Simulation summary

Task: estimate the PBE result for TaScBa2O6 (space group #123) (-2.4% biaxial strain in the (001) plane) (remark: doubtful).
Answer: static k value 83.6

Task: estimate the PBE result for CaSr2O3 (space group #164) (+2.4% biaxial strain in the (0001) plane).
Answer: static k value 23.2

Task: estimate the PBE result for alpha-cristobalite SiO2 (space group P41212) (-1% uniaxial strain along [001]).
Answer: static k value 4.0
When unstrained SiO2 (cristobalite, P41212) is measured, the static permittivity is 3.81 (ceramic, microwave frequency).

Task: estimate the PBE result for TiSrO3 (space group #160) (+2.25% biaxial strain in the (11-20) plane) (remark: doubtful: the cells may differ in a second way, such as a distortion that only some of them made, so their differences needn't come from the stated change).
Answer: static k value 69.2
Measurements on unstrained TiSrO3 (cubic, Pm-3m) find a static permittivity of 300.

Task: estimate the PBE result for HfSiC2 (space group #156) (remark: doubtful).
Answer: static k value 16.6

Task: estimate the PBEsol result for Ruddlesden-Popper SnBa2O4.
Answer: static k value 18.1

Q: What does PBEsol give for Al3P2As (space group #44) (+2% uniaxial strain along [001])?
A: The static k value is 11.0.

Q: What does PBE give for Mg2SnSiO6 (space group R3) (+3% biaxial strain in the (0001) plane)?
A: The static k value is 12.9.

Task: estimate the PBEsol result for MoSnNa2O6 (space group #148).
Answer: static k value 43.4

Task: estimate the PBE result for wurtzite CdS (space group P63mc) (remark: doubtful).
Answer: static k value 10.0
In experiments on CdS (P63mc), the static permittivity is 8.9 (hexagonal, single crystal).

Task: estimate the PBEsol result for Zn2MgO3 (space group #164) (+3% biaxial strain in the (0001) plane).
Answer: static k value 23.8

Q: What does PBE+D3(BJ) give for rocksalt CsI?
A: The static k value is 5.3.
As measured, CsI (Pm-3m) has a static permittivity of 6.49.

Task: estimate the PBEsol result for wurtzite AlP (space group P63mc) (-1% uniaxial strain along [1-100]).
Answer: static k value 10.6
When unstrained AlP (zincblende, F-43m) is measured, the static permittivity is 9.8.

Q: What does PBEsol give for KLuS2 (space group R-3m) (+3% biaxial strain in the (10-10) plane)?
A: The static k value is 13.1.

Task: estimate the PBE result for cubic ZrBaO3 (space group #221) (+1.5% biaxial strain in the (001) plane).
Answer: static k value 126.9
Experiment gives unstrained ZrBaO3 (cubic perovskite, Pm-3m) a static permittivity of 40 (ceramic, 10 K, dielectric spectroscopy).

Q: What does PBE give for Mg2RbAsS (space group #119) (remark: doubtful)?
A: The static k value is 9.6.